Ti$_{2}$Mg$_{2}$SrO$_{7}$ (Imm2, no. 44), P = 4 GPa by DFT (PBEsol) -> volume 10.7 Å³/atom
Al$_{2}$Cu$_{2}$MoV (P4mm, no. 99) by r2SCAN meta-GGA -> volume 13.7 Å³/atom
Al2PSb (R3m), at 1 GPa by r2SCAN meta-GGA -> volume 24.4 Å³/atom
B2 MgAu by HSE12+SOC -> volume 17.5 Å³/atom; vs expt.: volume 17.48 Å³/atom (diffraction)
CuKS (P$\bar{6}$m2, no. 187) by r2SCAN meta-GGA -> volume 21.5 Å³/atom
Al$_{2}$Ti$_{2}$CN (Imm2, no. 44) by DFT-LDA -> volume 11.8 Å³/atom
In$_{3}$AsSb$_{2}$ (Pmm2, no. 25) by r2SCAN meta-GGA -> volume 32.9 Å³/atom
AsP$_{3}$ (R3, no. 146) by r2SCAN+D4 -> volume 20.2 Å³/atom